Simulation summary

Fr2CoCrS4 [Fddd] | HSE06 | theoretical energy band gap 1.24 eV
orthorhombic lanthanum yttriate [Pnma] | GW (G₀W₀@r²SCAN) | theoretical energy band gap 6.92 eV
Cr3 Li2 Mn1 O8 [C2/m] | HSE06 | theoretical energy band gap 0.79 eV
C13H5Cl4N2S [P-1] | HSE06 | theoretical energy band gap 1.50 eV
kesterite Cu2ZnGeS4 [I-4], on the r2SCAN structure | G₀W₀@HSE06 | theoretical energy band gap 2.25 eV [measured: band gap = 2.25 eV (single crystal, spectroscopic ellipsometry at room temperature)]
In1 Si2 Y5 [I4/mcm] | r²SCAN | theoretical energy band gap 0.00 eV
Cs1 Cu1 S6 [P-1], cell and ions relaxed in r2SCAN+rVV10 | G₀W₀@PBE | theoretical energy band gap 2.12 eV [measured: band gap = 2.2 eV]
2H-CuScO2 [P63/mmc] | GW (G₀W₀@r²SCAN) | theoretical energy band gap 3.85 eV [measured: CuScO2 (phase not stated): optical gap = 3.3 eV]
rutile zinc(II) fluoride [P4_2/mnm], r2SCAN-optimized structure | G₀W₀@r²SCAN | theoretical energy band gap 8.35 eV [measured: band gap = 7.0 eV]
Cu6SnWSe8 [F-43m] | GW (G₀W₀@r²SCAN) | theoretical energy band gap 0.98 eV
SrV6O11 [P21/m] | r²SCAN+U | theoretical energy band gap 0.31 eV
Sn6 Ti1 V6 [P6/mmm] | r²SCAN | theoretical energy band gap 0.00 eV